anatase TiO2 with 2 Ga for Ti and 1 W for Ti in 16 formula units (lowest arrangement found, stress-free, space group P-4m2, the ideal anatase cell's axes a ≤ b) was studied in DFT-PBEsol (remark: not checked against measurements), where its lattice constant a equals 3.769 Å, its cell parameter along the b axis equals 3.769 Å, its length of lattice vector c equals 9.641 Å and its cell volume per formula unit equals 34.23 Å³.

polar orthorhombic (Pca21) HfO2 with uncompensated vacancies on 1.56% of the O sites (stress-free, Hf32O63 cell) was studied in hybrid DFT (HSE06) (remark: not checked against measurements), where its a equals 5.243 Å, its unit-cell edge b equals 5.033 Å and its unit-cell dimension along the c axis equals 5.054 Å.

Within DFT-PBEsol, C [Fd-3m, cubic] is found to have a lattice constant a of 3.554 Å. When C (Fd-3m) is measured, a = 3.567 Å (diamond, 300 K).

Er-doped rocksalt AlN with 4.17% of the cation sites substituted (zero pressure, one Al46Er2N48 SQS) was studied in r²SCAN+rVV10 (remark: not checked against measurements), where its a equals 4.082 Å.

Within DFT-PBEsol, wurtzite ZnO alloyed with Mg at 66.7% of the cation sites ((0001)-oriented film at +2% biaxial strain, single Mg32Zn16O48 special quasirandom structure) (remark: not checked against measurements) is found to have an a of 3.332 Å and a unit-cell dimension along the c axis of 4.970 Å.

AlN:Sc (16.7 cat%), layered hexagonal structure with the layers fixed flat (zero pressure, one Al40Sc8N48 SQS) was studied in DFT (LDA), where its a equals 3.342 Å and its unit-cell dimension along the c axis equals 4.168 Å.

Within DFT (r2SCAN), Ag [Fm-3m, cubic] is found to have a lattice constant a of 4.106 Å. Experiment gives it a = 4.086 Å (fcc, 298 K).

wurtzite Al0.75Sc0.25N:C,O (2.08% C and 2.08% O on an anion-site basis) (zero pressure, one Al36Sc12CN46O SQS) was studied in hybrid DFT (HSE06) (remark: not checked against measurements), where its a equals 3.230 Å and its unit-cell dimension along the c axis equals 4.968 Å.

Within DFT-PBEsol, sphalerite-type Ga0.75Sc0.25N with Y occupying 2.08% of the cation sublattice (zero pressure, one Ga35Sc12YN48 SQS) (remark: not checked against measurements) is found to have an a of 4.601 Å.

Within DFT (r2SCAN), Ta [Im-3m] is found to have a lattice constant a of 3.305 Å. In the lab, it shows a = 3.304 Å (X-ray powder diffraction).

Within r²SCAN+rVV10, the perovskite compound SrSnO3 (film orientation (001), biaxial strain +1%, space group Pnma (No. 62), pseudocubic frame with a ≤ b) (remark: not checked against measurements) is found to have a lattice constant a of 4.078 Å, a cell parameter along the b axis of 4.078 Å, a length of lattice vector c of 4.005 Å, a cell volume per formula unit of 66.60 Å³ and an average inter-octahedral bond angle at the shared anions of 158.1 deg.

sphalerite-type Ga0.75Sc0.25N with In occupying 12.5% of the cation sublattice (zero pressure, one Ga30Sc12In6N48 SQS) was studied in DFT (LDA) (remark: not checked against measurements), where its a equals 4.602 Å.